First-principles data

At the r2SCAN shifted to the HSE06 gap level, parawollastonite (CaSiO3) (P21/c, no. 14) shows a long-wavelength limit of the optical refractive index n∞ of 1.62, an optical permittivity ε_opt of 2.63, a refractive index at 589 nm of 1.63, a birefringence in the long-wavelength limit of 0.011, a refractive-index anisotropy at 589 nm of 0.012 and an Abbe number (νd) of 69. In the lab, CaSiO3 (P21/c) shows a refractive index of 1.63 (wollastonite, monoclinic, at 589 nm, mean index, natural mineral) and a size of the birefringence of 0.015 (wollastonite, monoclinic, at 589 nm, mean value, natural mineral).
According to r2SCAN shifted to the HSE06 gap, rhombohedral CaSeF6 (R-3, no. 148) has a long-wavelength limit of the optical refractive index n∞ of 1.61, an optical permittivity ε_opt of 2.60, a refractive index at 589 nm of 1.64, a birefringence in the long-wavelength limit of 0.008, a refractive-index anisotropy at 589 nm of 0.008 and an Abbe number (νd) of 33.
According to r2SCAN+rVV10 shifted to the HSE06 gap, monoclinic C9H14O6 (P21, no. 4) has a long-wavelength limit of the optical refractive index n∞ of 1.60, an optical permittivity ε_opt of 2.58, a refractive index at 589 nm of 1.62, a birefringence in the long-wavelength limit of 0.063, a refractive-index anisotropy at 589 nm of 0.067 and an Abbe number (νd) of 72.
According to r2SCAN+rVV10 shifted to the HSE06 gap, monoclinic C12H8CuN8NiO4 (C2/c, no. 15) has a long-wavelength limit of the optical refractive index n∞ of 1.72, an optical permittivity ε_opt of 2.95, a refractive index at 589 nm of 1.76, a birefringence in the long-wavelength limit of 0.338, a refractive-index anisotropy at 589 nm of 0.379 and an Abbe number (νd) of 22.
According to r2SCAN+U shifted to the HSE06 gap, HgNiO2 (R-3m) has a long-wavelength limit of the optical refractive index n∞ of 2.51, an optical permittivity ε_opt of 6.28, a refractive index at 589 nm of 2.69, a birefringence in the long-wavelength limit of 0.417, a refractive-index anisotropy at 589 nm of 0.506 and a photon energy hν at the 1 per micron onset of direct absorption of 2.74 eV.
At the r2SCAN+rVV10 shifted to the HSE06 gap level, RuBr2Cl2 (Cmmm) shows a long-wavelength limit of the optical refractive index n∞ of 2.54, an optical permittivity ε_opt of 6.46, a refractive index at 589 nm of 3.02, a birefringence in the long-wavelength limit of 0.281, a refractive-index anisotropy at 589 nm of 0.504 and a photon energy hν at the 1 per micron onset of direct absorption of 2.02 eV.
At the r2SCAN shifted to the HSE06 gap level, trigonal Li2CeP2 (P-3m1, no. 164) shows a long-wavelength limit of the optical refractive index n∞ of 3.21, an optical permittivity ε_opt of 10.3, a refractive index at 589 nm of 4.53, a birefringence in the long-wavelength limit of 0.452, a refractive-index anisotropy at 589 nm of 0.902 and a photon energy hν at the 1 per micron onset of direct absorption of 1.85 eV.
At the r2SCAN shifted to the HSE06 gap level, tetragonal Gd2CoZnAs2O2 (P-4m2, no. 115) shows a long-wavelength limit of the optical refractive index n∞ of 3.04, an optical permittivity ε_opt of 9.24, a refractive index at 589 nm of 3.73, a birefringence in the long-wavelength limit of 0.447, a refractive-index anisotropy at 589 nm of 0.947 and a photon energy hν at the 1 per micron onset of direct absorption of 1.82 eV.
At the r2SCAN+rVV10 shifted to the HSE06 gap level, monoclinic Pb2ZnO2Br2 (C2/m, no. 12) shows a long-wavelength limit of the optical refractive index n∞ of 2.28, an optical permittivity ε_opt of 5.19, a refractive index at 589 nm of 2.38, a birefringence in the long-wavelength limit of 0.126, a refractive-index anisotropy at 589 nm of 0.150 and an Abbe number (νd) of 17.
According to r2SCAN shifted to the HSE06 gap, cubic Ra2LaSbO6 (Fm-3m, no. 225) has a long-wavelength limit of the optical refractive index n∞ of 1.96, an optical permittivity ε_opt of 3.86, a refractive index at 589 nm of 2.00, an Abbe number (νd) of 43, a photon energy hν at the 1 per micron onset of direct absorption of 6.04 eV and a calculated E_onset − Eg of 0.57 eV.
According to r2SCAN+U+rVV10 shifted to the HSE06 gap, rhombohedral NaTl2VBr6 (R-3, no. 148) has a long-wavelength limit of the optical refractive index n∞ of 2.04, an optical permittivity ε_opt of 4.16, a refractive index at 589 nm of 2.13, a birefringence in the long-wavelength limit of 0.008, a refractive-index anisotropy at 589 nm of 0.002 and a photon energy hν at the 1 per micron onset of direct absorption of 2.61 eV.
According to r2SCAN+U+rVV10 shifted to the HSE06 gap, K2HgMnCl6 (P-1) has a long-wavelength limit of the optical refractive index n∞ of 1.85, an optical permittivity ε_opt of 3.43, a refractive index at 589 nm of 1.92, a birefringence in the long-wavelength limit of 0.022, a refractive-index anisotropy at 589 nm of 0.027 and a photon energy hν at the 1 per micron onset of direct absorption of 3.22 eV.
At the r2SCAN shifted to the HSE06 gap level, monoclinic SrAlH4I (C2/m, no. 12) shows a long-wavelength limit of the optical refractive index n∞ of 1.88, an optical permittivity ε_opt of 3.55, a refractive index at 589 nm of 1.94, a birefringence in the long-wavelength limit of 0.020, a refractive-index anisotropy at 589 nm of 0.025 and an Abbe number (νd) of 24.
According to r2SCAN shifted to the HSE06 gap with spin–orbit coupling, monoclinic Bi3ScO6 (P21/c, no. 14) has a long-wavelength limit of the optical refractive index n∞ of 2.51, an optical permittivity ε_opt of 6.28, a refractive index at 589 nm of 2.66, a birefringence in the long-wavelength limit of 0.043, a refractive-index anisotropy at 589 nm of 0.043 and an Abbe number (νd) of 12.
According to r2SCAN+rVV10 shifted to the HSE06 gap, triclinic Pb2ReF8 (P-1, no. 2) has a long-wavelength limit of the optical refractive index n∞ of 1.77, an optical permittivity ε_opt of 3.14, a refractive index at 589 nm of 1.80, a birefringence in the long-wavelength limit of 0.026, a refractive-index anisotropy at 589 nm of 0.028 and an Abbe number (νd) of 44.
According to r2SCAN+rVV10 shifted to the HSE06 gap, orthorhombic CsGaGeSe3 (Cmcm, no. 63) has a long-wavelength limit of the optical refractive index n∞ of 2.93, an optical permittivity ε_opt of 8.56, a refractive index at 589 nm of 2.81, a birefringence in the long-wavelength limit of 0.848, a refractive-index anisotropy at 589 nm of 0.324 and a photon energy hν at the 1 per micron onset of direct absorption of 1.41 eV.
At the r2SCAN shifted to the HSE06 gap level, cubic Zn3MnSe4 (P-43m, no. 215) shows a long-wavelength limit of the optical refractive index n∞ of 2.45, an optical permittivity ε_opt of 5.98, a refractive index at 589 nm of 2.62, a photon energy hν at the 1 per micron onset of direct absorption of 2.46 eV, a calculated E_onset − Eg of 0.05 eV and a photon energy hν at the 10 per micron onset of direct absorption of 3.45 eV.
At the r2SCAN+rVV10 shifted to the HSE06 gap level, cubic Cs2LiSbCl6 (Fm-3m, no. 225) shows a long-wavelength limit of the optical refractive index n∞ of 1.92, an optical permittivity ε_opt of 3.67, a refractive index at 589 nm of 1.98, an Abbe number (νd) of 18, a photon energy hν at the 1 per micron onset of direct absorption of 4.15 eV and a calculated E_onset − Eg of 0.42 eV.
According to r2SCAN+rVV10 shifted to the HSE06 gap, tetragonal La10Se19 (P42/n, no. 86) has a long-wavelength limit of the optical refractive index n∞ of 3.17, an optical permittivity ε_opt of 10.0, a refractive index at 589 nm of 4.00, a birefringence in the long-wavelength limit of 0.550, a refractive-index anisotropy at 589 nm of 1.347 and a photon energy hν at the 1 per micron onset of direct absorption of 1.83 eV.
According to r2SCAN+U+rVV10 shifted to the HSE06 gap, rhombohedral K4MnBr6 (R-3c, no. 167) has a long-wavelength limit of the optical refractive index n∞ of 1.71, an optical permittivity ε_opt of 2.94, a refractive index at 589 nm of 1.74, a birefringence in the long-wavelength limit of 0.003, a refractive-index anisotropy at 589 nm of 0.003 and an Abbe number (νd) of 35.
At the r2SCAN+rVV10 shifted to the HSE06 gap level, sanguite (KCuCl3) shows a long-wavelength limit of the optical refractive index n∞ of 1.82, an optical permittivity ε_opt of 3.32, a refractive index at 589 nm of 1.92, a birefringence in the long-wavelength limit of 0.270, a refractive-index anisotropy at 589 nm of 0.404 and an Abbe number (νd) of 7.5. In experiments on it, the refractive index is 1.78 (at 589 nm, middle principal value).
According to r2SCAN+rVV10 shifted to the HSE06 gap, trigonal Cs2SnAs2S6 (P-3m1, no. 164) has a long-wavelength limit of the optical refractive index n∞ of 2.37, an optical permittivity ε_opt of 5.63, a refractive index at 589 nm of 2.75, a birefringence in the long-wavelength limit of 0.307, a refractive-index anisotropy at 589 nm of 0.685 and a photon energy hν at the 1 per micron onset of direct absorption of 2.09 eV.
At the r2SCAN+rVV10 shifted to the HSE06 gap level, VSe2 (P-6m2) shows a long-wavelength limit of the optical refractive index n∞ of 3.89, an optical permittivity ε_opt of 15.1, a refractive index at 589 nm of 4.12, a birefringence in the long-wavelength limit of 0.753, a refractive-index anisotropy at 589 nm of 0.603 and a photon energy hν at the 1 per micron onset of direct absorption of 0.89 eV.
At the r2SCAN+U shifted to the HSE06 gap level, monoclinic Sr3Cr2HfO9 (C2, no. 5) shows a long-wavelength limit of the optical refractive index n∞ of 2.29, an optical permittivity ε_opt of 5.26, a refractive index at 589 nm of 2.51, a birefringence in the long-wavelength limit of 0.262, a refractive-index anisotropy at 589 nm of 0.524 and a photon energy hν at the 1 per micron onset of direct absorption of 2.66 eV.
According to r2SCAN+rVV10 shifted to the HSE06 gap, cubic CaAgSb (F-43m, no. 216) has a long-wavelength limit of the optical refractive index n∞ of 3.64, an optical permittivity ε_opt of 13.2, a refractive index at 589 nm of 4.29, a photon energy hν at the 1 per micron onset of direct absorption of 1.00 eV, a calculated E_onset − Eg of 0.43 eV and a photon energy hν at the 10 per micron onset of direct absorption of 1.56 eV.
According to r2SCAN shifted to the HSE06 gap, tetragonal MgTiPd2Sb2 (I-42d, no. 122) has a long-wavelength limit of the optical refractive index n∞ of 4.49, an optical permittivity ε_opt of 20.2, a refractive index at 589 nm of 4.35, a birefringence in the long-wavelength limit of 0.026, a refractive-index anisotropy at 589 nm of 0.594 and a photon energy hν at the 1 per micron onset of direct absorption of 1.02 eV.
According to r2SCAN+rVV10 shifted to the HSE06 gap, monoclinic Ba2GeSe2S2 (P21/m, no. 11) has a long-wavelength limit of the optical refractive index n∞ of 2.29, an optical permittivity ε_opt of 5.22, a refractive index at 589 nm of 2.40, a birefringence in the long-wavelength limit of 0.109, a refractive-index anisotropy at 589 nm of 0.129 and an Abbe number (νd) of 14.
According to r2SCAN shifted to the HSE06 gap, triclinic MnGa2Se2S2 (P1, no. 1) has a long-wavelength limit of the optical refractive index n∞ of 2.41, an optical permittivity ε_opt of 5.79, a refractive index at 589 nm of 2.55, a birefringence in the long-wavelength limit of 0.035, a refractive-index anisotropy at 589 nm of 0.043 and an Abbe number (νd) of 13.
According to r2SCAN+U shifted to the HSE06 gap, tetragonal AcFe2PaO8 (I-4m2, no. 119) has a long-wavelength limit of the optical refractive index n∞ of 2.27, an optical permittivity ε_opt of 5.17, a refractive index at 589 nm of 2.55, a birefringence in the long-wavelength limit of 0.184, a refractive-index anisotropy at 589 nm of 0.302 and a photon energy hν at the 1 per micron onset of direct absorption of 2.27 eV.
According to r2SCAN shifted to the HSE06 gap, orthorhombic ScAm2NbO7 (Imma, no. 74) has a long-wavelength limit of the optical refractive index n∞ of 2.20, an optical permittivity ε_opt of 4.83, a refractive index at 589 nm of 2.30, a birefringence in the long-wavelength limit of 0.094, a refractive-index anisotropy at 589 nm of 0.128 and a photon energy hν at the 1 per micron onset of direct absorption of 2.73 eV.
According to r2SCAN shifted to the HSE06 gap, rhombohedral Ba3AgSbO6 (R-3c, no. 167) has a long-wavelength limit of the optical refractive index n∞ of 1.96, an optical permittivity ε_opt of 3.84, a refractive index at 589 nm of 2.00, a birefringence in the long-wavelength limit of 0.041, a refractive-index anisotropy at 589 nm of 0.048 and an Abbe number (νd) of 34.
At the r2SCAN shifted to the HSE06 gap level, rhombohedral Sr2Ca(PO4)2 (R-3m, no. 166) shows a long-wavelength limit of the optical refractive index n∞ of 1.71, an optical permittivity ε_opt of 2.92, a refractive index at 589 nm of 1.72, a birefringence in the long-wavelength limit of 0.010, a refractive-index anisotropy at 589 nm of 0.010 and an Abbe number (νd) of 72.